Computed values

crystal & symmetry & system & method & average hole effective mass (G0W0) [m_e] & measured \\
\hline
GaAl₃N₄ & Pm & - & G0W0@r2SCAN, with spin-orbit coupling where it matters, averaged at 300 K, over all directions & 1.71 & - \\
Al₅As₃S₃ & Pmm2 & - & G0W0@r2SCAN, with spin-orbit coupling where it matters, averaged at 300 K, over all directions & 0.39 & - \\
CaMg₂Bi₂ & P-3m1 & - & G0W0@r2SCAN, with spin-orbit coupling where it matters, averaged at 300 K, over all directions & 0.275 & hole mass 0.46 m_e (single crystal, density-of-states mass from room-temperature Seebeck and Hall data) \\
AcAlO₃ & Pm-3m & - & G0W0@r2SCAN, with spin-orbit coupling where it matters, averaged at 300 K, over all directions & 1.52 & - \\
SrSn₃Te₄ & Pm & start: r²SCAN, carriers: holes & G0W0@r2SCAN, with spin-orbit coupling where it matters, averaged at 300 K, over all directions & 0.08 & - \\
zincblende AlAs & F-43m & - & G0W0@r2SCAN, with spin-orbit coupling where it matters, averaged at 300 K, over all directions & 0.583 & - \\
Mg₃TeO₆ & R-3 & - & G0W0@r2SCAN, with spin-orbit coupling where it matters, averaged at 300 K, over all directions & 5.89 & - \\
Sr₂Ca₂Bi₂O & I4/mmm & - & G0W0@r2SCAN, with spin-orbit coupling where it matters, averaged at 300 K, over all directions & 0.263 & - \\
TlAcO₃ & P2₁/m & - & G0W0@r2SCAN, with spin-orbit coupling where it matters, averaged at 300 K, over all directions & 2.42 & - \\
Rb₃NaTe₂ & Ibam & - & G0W0@r2SCAN, with spin-orbit coupling where it matters, averaged at 300 K, over all directions & 9.473 & - \\
SrCaGe & Pnma & - & G0W0@r2SCAN, with spin-orbit coupling where it matters, averaged at 300 K, over all directions & 0.513 & - \\
BaTe3 & P-421m & - & G0W0@r2SCAN, with spin-orbit coupling where it matters, averaged at 300 K, over all directions & 1.806 & - \\